DFT results

DFT-r2SCAN predicts that intermetallic Li5EuPbSn in #123 has a volume of 20.7 Å³ per atom.
DFT-PBE gives Fe2WO6 (iron tungsten oxide) in #141 a volume of 18.1 Å³ per atom. When Fe2WO6 (Pbcn) is measured, the volume is 10.59 Å³/atom (diffraction).
DFT-r2SCAN gives Mg2Cu2ZnSi (magnesium copper zinc silicide) in #12 a formation energy of -0.17 eV per atom.
DFT-r2SCAN predicts that KCu2As4 (potassium copper arsenide) in #139 has a volume of 22.3 Å³ per atom.
PET-MAD, harmonic (on a structure that the potential relaxed and DFT didn't) gives Ba2PbCl6 (barium lead chloride) in #189 a lowest optical phonon at Γ (negative if imaginary) by a learned potential of 33 cm⁻¹, a highest phonon at Γ without the LO shift by a learned potential of 231 cm⁻¹, a lowest phonon among the waves that double the cell (negative if imaginary) by a learned potential of 23 cm⁻¹, a most imaginary phonon (negative, or 0 if there is none) by a learned potential of 0 cm⁻¹, a top of the phonon spectrum by a learned potential of 241 cm⁻¹ and a mean phonon frequency by a learned potential of 118 cm⁻¹.
PBEsol+DMFT at 600 K gives titanium dibromide in #164 (double counting: following, kelvin: 600) a magnetic ions' share of the states at the poorer edge of the gap by DMFT, taken as 0 if there is no gap or a wide band sets it of 92 %.
DFT-r2SCAN predicts that ErPt2In in P63/mmc has a density of 14.07 g/cm³, an energy above competing phases of -24 meV/atom and a states at Fermi level of 0.55 per eV per atom.
r2SCANh gives KMn4AsS3 in #38 a volume of 26.3 Å³ per atom.
r2SCAN+U gives Cs3CoO4 (cesium cobalt oxide) in #121 a net magnetic moment of 0.00 μB per atom.
DFT-r2SCAN gives intermetallic TaIr3 in #194 a formation energy of -0.74 eV per atom.
DFT-r2SCAN gives Ca3Ni5Si (calcium nickel silicide) in #164 a net magnetic moment of 0.00 μB per atom.
DFT-PBE predicts that intermetallic NaYSn in #194 has a density of 4.71 g/cm³, an energy above competing phases of 22 meV/atom, a cohesive energy of 3.32 eV/atom and a states at Fermi level of 0.11 per eV per atom.
DFT-r2SCAN predicts that Cs2ThI3Cl3 in #143 has a net magnetic moment of 0.00 μB per atom.
r2SCAN+rVV10 predicts that InAlSi2Se6 in P1 has a net magnetic moment of 0.00 μB per atom.
DFT-PBEsol predicts that V2N in Pnnm has a density of 6.33 g/cm³ and a states at Fermi level of 0.61 per eV per atom. As measured, V2N (P-31m) has a density of 5.99 g/cm³.
DFT-r2SCAN gives LiLaMn2O6 in Pmc21 a formation energy of -2.48 eV per atom.